DFT results

compound	symmetry	system	functional	remark	result	experiment
SrLaAuSe3	Cmcm	-	hybrid DFT (HSE06)	-	high-frequency dielectric constant ε∞ 6.93; real part of the refractive index 2.63; birefringence 0.129; electronic zero-frequency reflectivity R(0) 0.202; electronic polarizability αe 25.5 Å³ per formula unit	-
zinc-blende AlP	F-43m	holes	HSE06 with spin–orbit coupling	-	600 K Seebeck coefficient when doped to 1e+18 carriers per cubic centimeter 683 uV/K; 600 K Seebeck coefficient when doped to 1e+19 carriers per cubic centimeter 485 uV/K; 600 K Seebeck coefficient when doped to 1e+20 carriers per cubic centimeter 290 uV/K; 600 K Seebeck coefficient when doped to 1e+21 carriers per cubic centimeter 116 uV/K	-
hexagonal Pd2Ge	P-62m	-	r2SCAN with spin–orbit coupling	The undoped crystal's own electrons and holes change the coefficient by 10 μV/K or more up to 10²¹ per cm³ at 300 K, up to 10²¹ at 600 K and up to 10²¹ at 900 K, and the second set's often at heavier doping and lower temperature too. Those values hang on the overlap, and on giving electrons and holes the same relaxation time. HSE06 gives these bands no gap	carrier concentration n = p in the undoped material at 300 K 2.7e+21 cm⁻³; carrier concentration n = p in the undoped material at 600 K 2.7e+21 cm⁻³; carrier concentration n = p in the undoped material at 900 K 2.8e+21 cm⁻³	-
In2GaAs3	I-4m2	T/K = 600	r2SCAN+rVV10	-	cutoff frequency for 50% of the phonon heat transport 38 cm^-1; cutoff frequency for 90% of the phonon heat transport 101 cm^-1	-
Cs3Mo2O7Br	P6_3/mmc	-	DFT (r2SCAN)	-	average Cs vibrational frequency ωav 61 cm^-1; average Mo vibrational frequency ωav 284 cm^-1; average O vibrational frequency ωav 409 cm^-1; average Br vibrational frequency ωav 68 cm^-1	-
Ba3TiIr2O9	P63/mmc	-	DFT (r2SCAN)	-	rms displacement of Ba along c at 298 K 0.086 angstrom; rms displacement of Ba perpendicular to c at 298 K 0.078 angstrom; rms displacement of Ti along c at 298 K 0.064 angstrom; rms displacement of Ti perpendicular to c at 298 K 0.066 angstrom; rms displacement of Ir along c at 298 K 0.052 angstrom; rms displacement of Ir perpendicular to c at 298 K 0.054 angstrom	-
SnTaF7	P2_1/m	electrons	r2SCAN with spin–orbit coupling	The electrons are so heavy that they may hop rather than move in bands, which the calculation assumes	600 K Seebeck coefficient when doped to 1e+18 carriers per cubic centimeter -775 uV/K; 600 K Seebeck coefficient when doped to 1e+19 carriers per cubic centimeter -577 uV/K; 600 K Seebeck coefficient when doped to 1e+20 carriers per cubic centimeter -379 uV/K; 600 K Seebeck coefficient when doped to 1e+21 carriers per cubic centimeter -189 uV/K	-
Sc5Sn3	P6_3/mcm	-	DFT (r2SCAN)	-	S11 + S12 at 0 K 5.00 1/TPa; s13(0 K) -1.21 1/TPa; s33(0 K) 8.24 1/TPa	-
Bi2OSe2	Cmc2_1	-	r2SCAN+rVV10	-	E_form -0.71 eV per atom	-
Ca2ZrWO6	P2_1/c	-	r2SCAN+U	-	single-axis rms displacement u_rms (Ca, 298 K) 0.085 angstrom; single-axis rms displacement u_rms (Zr, 298 K) 0.058 angstrom; single-axis rms displacement u_rms (W, 298 K) 0.053 angstrom; single-axis rms displacement u_rms (O, 298 K) 0.084 angstrom	-
CaMg6VO8	P4/mmm	at 600 K	r2SCAN+U	-	κph ∥ a 9.0 W/m-K; lattice contribution to the b-axis thermal conductivity 9.0 W/m-K; lattice thermal conductivity along the c axis 8.4 W/m-K	-
ordered Na0.5Li0.5NbSe2	P-3m1	-	DFT (r2SCAN)	-	single-axis rms displacement u_rms (Na, 298 K) 0.116 angstrom; single-axis rms displacement u_rms (Li, 298 K) 0.140 angstrom; single-axis rms displacement u_rms (Nb, 298 K) 0.068 angstrom; single-axis rms displacement u_rms (Se, 298 K) 0.076 angstrom	-
wurtzite-stannite Ag2ZnGeS4	-	electrons	r2SCAN with spin–orbit coupling	-	maximum power factor divided by relaxation time at 900 K with a Seebeck coefficient magnitude of at least 100 μV/K 8.5 ×10¹⁰ W/(m K² s)	-
ordered Hg0.2Cd0.8S	R3m	-	r2SCAN and r2SCAN+rVV10	signs depend on the cell's orientation	ionic part of the EO coefficient r22 2.91 pm/V; ionic part of the EO coefficient r33 -1.79 pm/V; ionic part of the EO coefficient r13 1.64 pm/V; ionic part of the EO coefficient r51 1.51 pm/V	-
wurtzite Ge0.5Si0.5	P6_3mc	-	DFT (r2SCAN)	without LO-TO splitting	maximum zone-center phonon frequency (no LO-TO splitting) 412 cm^-1	Ge0.5Si0.5 (diamond-type random alloy, Fd-3m): highest zone-centre phonon 490 cm⁻¹ (film, 300 K, Raman scattering)
Gd(OH)3	P63/m	-	DFT (r2SCAN)	-	volume 9.0 Å^3/atom	volume 9.00 Å³/atom (diffraction)
ZnP2	Pna21	-	DFT (r2SCAN)	-	refractive index for light polarized along the a axis 2.911; n (E ∥ b) 3.008; refractive index nc (E ∥ c) 3.048	ZnP2 (P41212): refractive index 3.28 (single crystal, at 632.8 nm, in the basal plane, 293 K), refractive index 3.115 (single crystal, at 632.8 nm, along c, 293 K)
ScTeS	Cmcm	-	PBEsol with spin–orbit coupling	-	resistivity at 300 K with current parallel to a 75 μΩ-cm; b-axis resistivity at 300 K 180 μΩ-cm; ρ (I ∥ c) at 300 K 9.2 μΩ-cm	-
Ce3CdAlS7	P6_3	T/K = 600	DFT (r2SCAN)	-	phonon frequency below which 50% of the heat is carried for a grain size of 100 nm 34 cm^-1; phonon frequency below which 90% of the heat is carried for a grain size of 100 nm 99 cm^-1	-
BaY2PdO5	P4/mbm	electrons	HSE06 with spin–orbit coupling	-	900 K Seebeck coefficient when doped to 1e+18 carriers per cubic centimeter -817 uV/K; 900 K Seebeck coefficient when doped to 1e+19 carriers per cubic centimeter -618 uV/K; 900 K Seebeck coefficient when doped to 1e+20 carriers per cubic centimeter -420 uV/K; 900 K Seebeck coefficient when doped to 1e+21 carriers per cubic centimeter -219 uV/K	-
Sr7Bi3O2	I4/mmm	-	r2SCAN+rVV10	without LO-TO splitting	maximum zone-center phonon frequency (no LO-TO splitting) 280 cm^-1	-
Bi2Te2S	P21/m	at 300 K	r2SCAN+rVV10	-	κph ∥ a 1.1 W/m-K; lattice contribution to the b-axis thermal conductivity 0.81 W/m-K; lattice thermal conductivity along the c axis 0.39 W/m-K	-
As2Se2S	R3m	electrons	r2SCAN with spin–orbit coupling	The undoped crystal's own electrons and holes change the coefficient by 10 μV/K or more up to 10¹⁹ per cm³ at 900 K, and the second set's often at heavier doping and lower temperature too. Those values hang on the gap, and on giving electrons and holes the same relaxation time. r2SCAN usually makes a gap too narrow. HSE06 gives these bands a gap of 0.97 eV	maximum power factor divided by relaxation time at 300 K with a Seebeck coefficient magnitude of at least 100 μV/K 11 ×10¹⁰ W/(m K² s)	-
Y6UO12	R-3	T/K = 300	DFT (r2SCAN)	-	κph 4.8 W/m-K; isotopically pure κph 4.8 W/m-K; lattice thermal conductivity at a grain size of 100 nm 3.3 W/m-K; thermal diffusivity α (lattice only) 2.0 mm²/s; CV 2.37 MJ/(m³ K); Cv-weighted anharmonic phonon linewidth as % of frequency 2.1	-